Computed values

As measured, MnSb (P63/mmc) has a volume of 21.42 Å³/atom (diffraction). SevenNet-0 (machine-learned potential) predicts that NiAs-type MnSb [P63/mmc, No. 194] has a cell volume per atom of 20.3 A^3/atom.
Measurements on BaSnO3 (Pm-3m) find a volume of 13.87 Å³/atom (diffraction). PBEsol predicts that BaSnO3 [Imma, No. 74] has a cell volume per atom of 14.1 A^3/atom.
PET-OMat-S (machine-learned potential) gives ZnHgSTe [R3m, No. 160] a cell volume per atom of 28.2 A^3/atom.
As measured, Ca3NAs (Pnma) has a volume of 21.59 Å³/atom (diffraction). PBEsol gives cubic Ca3NAs a cell volume per atom of 21.0 A^3/atom.
PBE gives Sr2TeSe [P4/mmm, No. 123] a cell volume per atom of 34.9 A^3/atom.
PET-OMat-S+D3(BJ) (machine-learned potential) predicts that In6Ga6S6TeSe5 [P31m, No. 157] has a cell volume per atom of 25.8 A^3/atom.
PBEsol gives Sr2TiSnO6 [P4/mmm, No. 123] a cell volume per atom of 12.6 A^3/atom.
MEAM (force field) predicts that Fe5CoNi4 [P2/m, No. 10] has a cell volume per atom of 11.5 A^3/atom.
PBEsol gives Hf2MoWO10 [Pm] a cell volume per atom of 17.3 A^3/atom.
PBE predicts that Ga2CO [P3m1, No. 156] has a cell volume per atom of 12.8 A^3/atom.
MACE-MPA-0 (machine-learned potential) predicts that HfGeSi2O8 [Pmmm, No. 47] has a cell volume per atom of 9.6 A^3/atom.
PBEsol predicts that Co4Sb3AsS4 [R3] has a cell volume per atom of 15.4 A^3/atom.
MACE-MPA-0 (machine-learned potential) predicts that Nb6CdIn [Pm-3, No. 200] has a cell volume per atom of 18.8 A^3/atom.
Measurements on Ti (P63/mmc) find a volume of 17.66 Å³/atom (diffraction). PBEsol gives face-centered cubic Ti a cell volume per atom of 16.6 A^3/atom.
GFN1-xTB (tight binding) predicts that Ga3Al2P5 [Cm] has a cell volume per atom of 22.0 A^3/atom.
PBEsol gives Ti4Ni4Si3Ge [P-43m, No. 215] a cell volume per atom of 14.1 A^3/atom.
Measurements on Ge (Fd-3m) find a volume of 22.64 Å³/atom (298 K, diffraction). SevenNet-l3i5 (machine-learned potential) predicts that diamond-cubic Ge [Fd-3m] has a cell volume per atom of 23.8 A^3/atom.
PBE gives Ga2AlAs3 [Imm2, No. 44] a cell volume per atom of 23.7 A^3/atom.
PBE predicts that YSc2Al3N6 [P2/m, No. 10] has a cell volume per atom of 11.1 A^3/atom.
PET-OMAD-S (machine-learned potential) predicts that VIrO4 [Cmmm, No. 65] has a cell volume per atom of 10.1 A^3/atom.
GFN1-xTB (tight binding) predicts that Al3InP2As2 [Fmm2] has a cell volume per atom of 22.6 A^3/atom.
PBE gives AuCuSn2 [Imm2, No. 44] a cell volume per atom of 21.6 A^3/atom.
SevenNet-l3i5+D3(BJ) (machine-learned potential) predicts that Sc4GaN5 [R-3m, No. 166] has a cell volume per atom of 10.9 A^3/atom.
PBEsol gives CdZnSe2 [Pmc21, No. 26] a cell volume per atom of 25.2 A^3/atom.
Experiment gives CaAs3 (P-1) a volume of 22.86 Å³/atom (diffraction). r2SCAN gives CaAs3 [C2/m] a cell volume per atom of 23.4 A^3/atom.
SevenNet-0 (machine-learned potential) predicts that ZnCd3O4 [P-43m, No. 215] has a cell volume per atom of 15.8 A^3/atom.
LDA predicts that Sn2Ge2S3Te [Pm, No. 6] has a cell volume per atom of 23.3 A^3/atom.
Experiment gives Li (Fm-3m) a volume of 21.35 Å³/atom (diffraction). revPBE predicts that fcc Li has a cell volume per atom of 21.1 A^3/atom.
In experiments on Rb4Au7Sn2 (R-3m), the volume is 29.88 Å³/atom (diffraction). PET-OMat-S (machine-learned potential) predicts that Rb4Au7Sn2 [R-3m] has a cell volume per atom of 31.8 A^3/atom.
PBEsol predicts that Mg3CdO4 [Pm-3m, No. 221] has a cell volume per atom of 10.7 A^3/atom.
PBE predicts that GaInSb2 [P3m1] has a cell volume per atom of 33.3 A^3/atom.
PBE gives TiWGa6 [C2/m, No. 12] a cell volume per atom of 15.6 A^3/atom.